| compound | symmetry | case | method | remark | calculated smallest direct gap [eV] | measured |
|---|---|---|---|---|---|---|
| magnesium zinc telluride (MgZn₂Te₃) | I4̄m2 | - | DFT (r2SCAN) | - | 2.107 | - |
| InGa3P4 | P-4m2 | - | hybrid DFT (HSE06) | - | 2.232 | - |
| barium lithium fluoride (LiBaF₃) | Pm3̄m | at 6 GPa | PBE0@PBE | - | 9.761 | LiBaF3 (Pm-3m) at ambient pressure: optical gap 10.08 eV (single crystal, VUV absorption edge) |
| magnesium aluminium oxide spinel | - | -2% uniaxial strain along [001] | HSE06@PBE | - | 7.120 | - |
| β-cristobalite SiO2 | I-42d | at 2 GPa | DFT (PBEsol) | - | 6.083 | SiO2 (P42/mnm) at ambient pressure: optical gap 8.75 eV (single crystal, 290 K, optical absorption threshold) |
| Mg2SiO4 | Fd-3m | at 7.5 GPa | BLYP | - | 5.722 | Mg2SiO4 (forsterite, Pnma) at ambient pressure: band gap 8.8 eV |
| reidite (ZrSiO4) | I41/a | - | SCAN | - | 4.880 | - |
| cadmium mercury selenide (CdHgSe₂) | P4̄m2 | - | hybrid DFT (HSE06) | - | 0.349 | - |
| perovskite potassium trifluoromagnesate | Pm3̄m | - | HSE06@PBE | - | 9.834 | - |
| antifluorite Li2Te | Fm-3m | +1.2% uniaxial strain along [111] | hybrid DFT (HSE06) | - | 3.921 | - |
| zinc-blende aluminium arsenide | F4̄3m | +1.5% uniaxial strain along [111] | hybrid DFT (HSE06) | - | 2.728 | unstrained AlAs (F-43m): smallest direct gap 3.0 eV (298 K) |
| InPS₄ | I4̄ | - | DFT (PBEsol) | - | 2.414 | band gap 3.44 eV |
| 3C-carborundum | F4̄3m | at 15 GPa | PBE0@PBE | - | 6.503 | SiC (cubic, F-43m) at ambient pressure: smallest direct gap 6.0 eV (300 K) |
| cubic indium monophosphide | F4̄3m | +0.75% biaxial strain in the (111) plane | GW (G0W0 from PBEsol) | - | 1.042 | unstrained InP (F-43m): band gap 1.34 eV (298 K) |
| zinc-blende aluminium antimonide | - | - | GW (G0W0 from PBE) | - | 2.225 | smallest direct gap 2.22 eV (single crystal, 300 K, p-type, electroreflectance) |
| magnesium zinc oxide (MgZn₂O₃) | P3m1 | +1% uniaxial strain along [0001] | PBE0 | - | 3.667 | MgZn2O3 (alloy, P63mc): band gap 3.99 eV (film, optical transmission) |
| InAl2N3 | I-4m2 | - | DFT (PBEsol) | - | 1.738 | - |
| BAl2As3 | P3m1 | - | GW (G0W0 from PBE) | - | 1.054 | - |
| gallium aluminum phosphide (GaAl₂P₃) | I4̄m2 | -0.8% uniaxial strain along [001] | PBE0@PBE | doubtful: the k-mesh, or the interpolation on it, may be too coarse | 3.136 | - |
| zinc aluminate spinel | Fd3̄m | at 3 GPa | optB88-vdW | - | 4.376 | - |
| calcium zinc arsenide (CaZn₂As₂) | P3̄m1 | - | HSE06@PBE | - | 1.223 | - |
| BeZnS2 | P-4m2 | -3.6% uniaxial strain along [001] | LDA (VWN) | - | 2.919 | - |
| SnGeO₄ | I4₁/a | - | HSE06@PBE | - | 2.974 | - |
| zinc-blende SiGe | F4̄3m | -1.5% biaxial strain in the (001) plane | PBE0 | - | 3.572 | - |